Simulation summary

compound, symmetry, case, measured, method, remark, result
Ti2WAl, Fm-3m, "neutral aluminum-on-tungsten antisite defect, calculated in a cell of 32 atoms", -, LDA, -, electronic DOS in a window of about ±0.4 eV centered on the Fermi energy 0.634 states/eV per atom
Ba6PdN, C2/m, -, -, PBEsol, -, electronic DOS in a window of about ±0.4 eV centered on the Fermi energy 1.062 states/eV per atom; Voigt–Reuss–Hill shear modulus 7.78 GPa; Hill-averaged Young's modulus 19.75 GPa; VRH Poisson's ratio 0.270
La6SnP2Se3, P-1, "neutral phosphorus monovacancy, calculated in a cell of 36 atoms", -, r2SCAN, -, electronic DOS in a window of about ±0.4 eV centered on the Fermi energy 0.426 states/eV per atom
Hf3Zr2CN4, C2/m, -, -, PBEsol, -, electronic DOS in a window of about ±0.4 eV centered on the Fermi energy 0.282 states/eV per atom
Fe4Co3Ni, Pmmm, -, -, SCAN+rVV10, -, electronic DOS in a window of about ±0.4 eV centered on the Fermi energy 0.713 states/eV per atom; spin polarization near E_F -62.18 %; maximum site-projected spin moment 3.035 μ_B
Cu2CoTi3S8, R-3m, "As substituting for S (next to 1 Cu and 3 Ti), 1 in 16", -, r2SCAN, -, electronic DOS in a window of about ±0.4 eV centered on the Fermi energy 0.321 states/eV per atom; spin polarization near E_F 31.03 %; net spin magnetization integrated over the cell 1.029 μ_B; maximum site-projected spin moment 0.870 μ_B
TaSn2Se6, -, "neutral selenium-on-tin antisite defect in a sheet, calculated in a cell of 27 atoms", -, vdW-DF3-opt2, -, electronic DOS in a window of about ±0.4 eV centered on the Fermi energy 0.301 states/eV per atom
Zr3AlN, Cmcm, "Hf substituting for Zr (14-fold site), 1 in 18", -, r2SCAN, -, electronic DOS in a window of about ±0.4 eV centered on the Fermi energy 0.542 states/eV per atom
Hf3ZrN2, C2/m, -, -, HISS, -, electronic DOS in a window of about ±0.4 eV centered on the Fermi energy 0.458 states/eV per atom
RhPd2In4, I4/mmm, "neutral palladium monovacancy, calculated in a cell of 28 atoms", -, PBEsol, -, electronic DOS in a window of about ±0.4 eV centered on the Fermi energy 0.495 states/eV per atom
MgLa2Pt3Sn4, P-4m2, "neutral platinum monovacancy (4-fold site), calculated in a cell of 30 atoms", -, PBEsol, -, electronic DOS in a window of about ±0.4 eV centered on the Fermi energy 0.420 states/eV per atom
Mn3Ge, P63/mmc, -, "ordered moment 2.2 μB (hexagonal, breathing kagome, for Mn, 10 K, polarized neutron diffraction)", HISS, -, electronic DOS in a window of about ±0.4 eV centered on the Fermi energy 0.381 states/eV per atom; spin polarization near E_F -27.97 %; maximum site-projected spin moment 3.624 μ_B
Ge2SSe, P3m1, "arsenic atom occupying a selenium lattice site, 1/9 substitution", -, vdW-DF-C09, -, electronic DOS in a window of about ±0.4 eV centered on the Fermi energy 0.098 states/eV per atom
PtCu3Zn4, Pmma, "neutral carbon interstitial defect, calculated in a cell of 32 atoms", -, PBEsol, -, electronic DOS in a window of about ±0.4 eV centered on the Fermi energy 0.284 states/eV per atom
Ag12CuIn3, P4/mmm, -, -, HISS, doubtful, electronic DOS in a window of about ±0.4 eV centered on the Fermi energy 0.259 states/eV per atom
Cr2NiB2, P4/mbm, "neutral chromium-on-nickel antisite defect, calculated in a cell of 40 atoms", -, MN15-L, -, electronic DOS in a window of about ±0.4 eV centered on the Fermi energy 0.651 states/eV per atom
Hf2ZrRhAu2Al3, Amm2, "neutral Hf-on-Au antisite, 36-atom cell", -, rev-vdW-DF2, -, electronic DOS in a window of about ±0.4 eV centered on the Fermi energy 0.577 states/eV per atom
A15 Ti3Ir, Pm-3n, "Ta substituting for Ti, 1 in 24", -, PBEsol, -, electronic DOS in a window of about ±0.4 eV centered on the Fermi energy 1.262 states/eV per atom
Sc2Pt3Al, R-3m, "neutral scandium-on-aluminum antisite defect, calculated in a cell of 24 atoms", -, HSE03, -, electronic DOS in a window of about ±0.4 eV centered on the Fermi energy 0.440 states/eV per atom
In3Ga2Te5, C2/m, -, -, PBEsol, -, electronic DOS in a window of about ±0.4 eV centered on the Fermi energy 0.412 states/eV per atom
Sr2CaPd4In3, C222, -, -, PBEsol, -, electronic DOS in a window of about ±0.4 eV centered on the Fermi energy 0.553 states/eV per atom
Pd3CoPtNi7, Pmm2, -, -, r2SCAN, doubtful: the cell isn't fully relaxed, electronic DOS in a window of about ±0.4 eV centered on the Fermi energy 1.114 states/eV per atom; spin polarization near E_F -73.03 %; maximum site-projected spin moment 2.164 μ_B
BaPd2Al3, Cmcm, "gold atom occupying a palladium lattice site, 1/8 substitution", -, mBEEF, -, electronic DOS in a window of about ±0.4 eV centered on the Fermi energy 0.404 states/eV per atom
γ-ZrH, -, -, -, MS2, -, electronic DOS in a window of about ±0.4 eV centered on the Fermi energy 0.525 states/eV per atom